First-principles data

According to PET-MAD-S 1.6 (machine-learned potential), LiCuIBr [R3m] has an elastic constant C44 of 5.80 GPa.
According to GGA-PBEsol, rock-salt titanium mononitride has an elastic constant C44 of 166.3 GPa, a Hill-averaged Poisson ratio of 0.231, a longitudinal acoustic velocity (polycrystalline average) of 10.11 km/s, a vt (polycrystal) of 5.978 km/s and an elastic Debye temperature θD of 937.4 K. In experiments on it, the C44 is 170 GPa (cubic), the Poisson's ratio is 0.22, the longitudinal speed of sound is 9.4 km/s (Brillouin scattering), the transverse speed of sound is 5.72 km/s (Brillouin scattering) and the Debye temperature is 636 K (rock-salt (B1)).
At the PET-MAD-S 1.6 (machine-learned potential) level, BaCa₂F₆ [P-3m1] shows an elastic constant C44 of 36.83 GPa.
According to SevenNet-l3i5+D3(BJ) (machine-learned potential), YScF₆ [P-3m1] has an elastic constant C44 of 28.65 GPa.
At the MACE-MPA-0 (machine-learned potential) level, ScTi₄AlN₂ [P-6m2] shows an elastic constant C44 of 31.01 GPa.
At the Stillinger-Weber (force field) level, Cd3SSeTe [P3m1] shows an elastic constant C44 of 26.49 GPa, a Hill-averaged Poisson ratio of 0.268, a longitudinal acoustic velocity (polycrystalline average) of 3.947 km/s, a vt (polycrystal) of 2.223 km/s and an elastic Debye temperature θD of 240.7 K.
At the MACE-MPA-0+D3(BJ) (machine-learned potential) level, GaAlS₃ [R32] shows an elastic constant C44 of 28.42 GPa, a Hill-averaged Poisson ratio of 0.337, a longitudinal acoustic velocity (polycrystalline average) of 6.396 km/s, a vt (polycrystal) of 3.174 km/s and an elastic Debye temperature θD of 407.4 K.
At the PET-OMat-S+D3(BJ) (machine-learned potential) level, ZrSn3S8 [R-3m] shows an elastic constant C44 of 19.79 GPa, a Hill-averaged Poisson ratio of 0.257, a longitudinal acoustic velocity (polycrystalline average) of 4.181 km/s, a vt (polycrystal) of 2.391 km/s and an elastic Debye temperature θD of 278.1 K.
According to PET-OMAD-S+D3(BJ) (machine-learned potential), In2SeS [P-6m2] has an elastic constant C44 of 13.58 GPa and a Hill-averaged Poisson ratio of 0.292.
According to DFT-LDA, Y₂ScAlN₄ [R-3m] has an elastic constant C44 of 127.9 GPa.
At the PET-MAD-S 1.6 (machine-learned potential) level, beta-tin(IV) nitride shows an elastic constant C44 of 30.80 GPa, a Hill-averaged Poisson ratio of 0.367, an empirically predicted hardness HV of 5.097 GPa, a longitudinal acoustic velocity (polycrystalline average) of 5.242 km/s, a vt (polycrystal) of 2.405 km/s and an elastic Debye temperature θD of 315.3 K. As measured, Sn3N4 (γ, spinel, Fd-3m) has a Vickers hardness of 11 GPa.
According to WC, zinc-blende tantalum monocarbide has an elastic constant C44 of 87.21 GPa, a Hill-averaged Poisson ratio of 0.344, a longitudinal acoustic velocity (polycrystalline average) of 5.455 km/s, a vt (polycrystal) of 2.659 km/s and an elastic Debye temperature θD of 370.8 K. As measured, TaC (Fm-3m) has a Poisson's ratio of 0.24 (experiment of Brown et al. 1966) and a Debye temperature of 573 K (from elastic constants, per gram-atom of alloy).
According to PET-OMat-S (machine-learned potential), YInNi₂O₆ [R3] has an elastic constant C44 of 57.10 GPa, a Hill-averaged Poisson ratio of 0.290, a longitudinal acoustic velocity (polycrystalline average) of 5.389 km/s, a vt (polycrystal) of 2.929 km/s and an elastic Debye temperature θD of 434.4 K.
At the GGA-PBE level, In₂AlBi₃ [P3m1] shows an elastic constant C44 of 14.22 GPa.
At the r²SCAN level, Pd (palladium) [Fm-3m] shows an elastic constant C44 of 61.82 GPa. In the lab, it shows a C44 of 71.7 GPa (single crystal, 300 K, adiabatic).
At the PET-OMat-S (machine-learned potential) level, Ta2Si3C5 [R3m] shows an elastic constant C44 of 61.37 GPa, a Hill-averaged Poisson ratio of 0.278, a longitudinal acoustic velocity (polycrystalline average) of 6.880 km/s, a vt (polycrystal) of 3.814 km/s and an elastic Debye temperature θD of 552.8 K.